{"compound": "MgIn2", "space_group": "P-62m", "method": "r2SCAN+SOC", "formation energy [eV per atom]": 0.0}
{"compound": "orthorhombic ScBa2TaO6", "space_group": "Amm2, #38", "method": "r2SCAN", "density [g/cm³]": 7.040, "mean distance to the nearest neighbour [Å]": 2.149, "lattice constant a [Å]": 8.306, "lattice constant b [Å]": 5.817, "lattice constant c [Å]": 5.825, "mean distance from the Ba site to its 3 nearest neighbours [Å]": 2.799}
{"compound": "trigonal RbLiSnCl6", "space_group": "P312, #149", "system": "under an applied pressure of 1 GPa", "method": "HSE06", "calculated band gap [eV]": 4.5}
{"compound": "rhombohedral CdZn2As2", "space_group": "R-3m, #166", "method": "r2SCAN+rVV10+SOC", "volume [Å³ per atom]": 21}
{"compound": "rhombohedral BaGeF", "space_group": "R-3m, #166", "method": "LDA", "volume [Å³ per atom]": 23}
{"compound": "orthorhombic HfSi2GeO8", "space_group": "Cmm2, #35", "method": "PBEsol", "calculated smallest direct gap [eV]": 2.617}
{"compound": "orthorhombic Sr2SiO4", "space_group": "Fddd, #70", "method": "PBE0+SOC", "bulk modulus [GPa]": 91}
{"compound": "cubic Pd7Sn", "space_group": "Fm-3m, #225", "method": "PBEsol", "remark": "without LO-TO splitting", "highest zone-center phonon [cm⁻¹]": 228}
{"compound": "CdMgZnSSe2", "space_group": "Cc", "method": "r2SCAN", "calculated band gap [eV]": 2.2}
{"compound": "SrCa4S5", "space_group": "C2/m", "method": "HLE16", "hole mass (harmonic mean over directions) [m_e]": 0.703}
{"compound": "orthorhombic InAl3PAs3", "space_group": "Pmm2, #25", "method": "r2SCAN", "calculated smallest direct gap [eV]": 1.682}
{"compound": "tetragonal Pd2FeAu", "space_group": "P4/mmm, #123", "method": "PBEsol+SOC", "density of states within about 0.2 eV of the Fermi level [states/eV per atom]": 0.689, "largest spin moment on one atom [μB]": 3.001, "largest orbital moment on one atom, in size [μB]": 0.066}
{"compound": "rhombohedral MnNi2Zn4", "space_group": "R-3m, #166", "method": "MACE-MPA-0 (machine-learned potential)", "remark": "without LO-TO splitting", "highest zone-center phonon [cm⁻¹]": 239}
{"compound": "wurtzite HgS", "method": "Stillinger-Weber (force field)", "volume [Å³ per atom]": 25, "expt.": "HgS (F-43m): volume 25.05 Å³/atom (diffraction)"}
{"compound": "orthorhombic WMo2", "space_group": "Fmmm, #69", "method": "r2SCAN", "volume [Å³ per atom]": 16}
{"compound": "orthorhombic Zr2NbVN4", "space_group": "Pmm2, #25", "method": "r2SCAN+rVV10", "formation energy [eV per atom]": -1.6}